DFT results

compound, space group, case, functional, remark, result, lab value
Al₃InSb₄, "Pm-3m, cubic", -, DFT-PBEsol, doubtful: the cell and its end members may not have kept one structure, energy of mixing from InSb and AlSb in the Fm-3m structure 25.02 meV/atom, -
MoSSe, -, sheet, hybrid DFT (HSE06), -, electron affinity 4.04 eV, -
WMoAl₁₀, "P312, trigonal", "Pb_Al defect (site 1 of 5), Pb doping level: 10%", DFT-PBEsol, -, density of states within about 0.4 eV of the Fermi level 0.267 states/eV per atom, -
LiHgP, "R3m, rhombohedral", "neutral V_Li defect, biaxially strained by +3% in the (111) plane, cell of 24 atoms", PBEsol+D3(BJ), -, theoretical gap between filled and empty levels 0.000 eV, -
zinc-blende ZnSe, F-43m, -, DFT-PBEsol, -, lattice constant a 5.639 Å; density 5.348 g/cm³; mean distance to the nearest neighbour 2.442 Å; mean distance from Se to its 4 nearest neighbours 2.442 Å, "a = 5.666 Å (zincblende (B3)), density = 5.27 g/cm³ (Irtran 4)"
Sb₂SeTe₂, "R3m, rhombohedral", "2D sheet, N = 2 layers", optB88-vdW, doubtful, ionization potential 4.74 eV, -
Ta2MoSi6, C222, "(001) surface, 6.5 Å film", r2SCAN+rVV10, -, work function 4.06 eV, -
Na₂Zn₂O₃, "P2₁/c, monoclinic", "neutral V_O defect (3-fold site), 28-atom simulation cell, with respect to the elemental phases", DFT-PBEsol, -, defect formation energy 3.71 eV, -
Co₂Cu, "P2/m, monoclinic", -, PET-OMat-S (machine-learned potential), -, bulk modulus 177 GPa, -
Ge₃Si₃N₈, "P31c, trigonal", "neutral V_Si defect, 28-atom simulation cell, with respect to the elemental phases", PET-OMat-S (machine-learned potential), -, defect formation energy 11.43 eV, -
2H-CuScO₂, -, -, DFT-PBE, -, volume 13.1 Å³ per atom, "volume = 12.78 Å³/atom (11 K, diffraction)"
RhCo, "R-3m, rhombohedral", "(11-20) face, 6.6 Å thick film", PET-OMat-S (machine-learned potential), -, surface energy 2.25 J/m², -
WSe2, -, "Nb substituting for W in a sheet, 25% Nb", DFT (r2SCAN), "doubtful: the moment doesn't fit the electron count, so bands are partly filled on this k-mesh", theoretical widest gap near the Fermi level 1.371 eV; theoretical gap between filled and empty levels 0.000 eV, -
RbAu, "Pm-3m, cubic", "(110) face, 17.8 Å thick film", TPSS, doubtful: it includes the strain energy of another functional's geometry, surface energy 0.13 J/m², -
WTe₂, "R3m, rhombohedral", -, DFT (LDA), -, mean electron mass 0.42 electron masses, -
TaNbO5, Cm, "(010) surface, 9.6 Å film", DFT-PBE, -, electron affinity 4.06 eV, -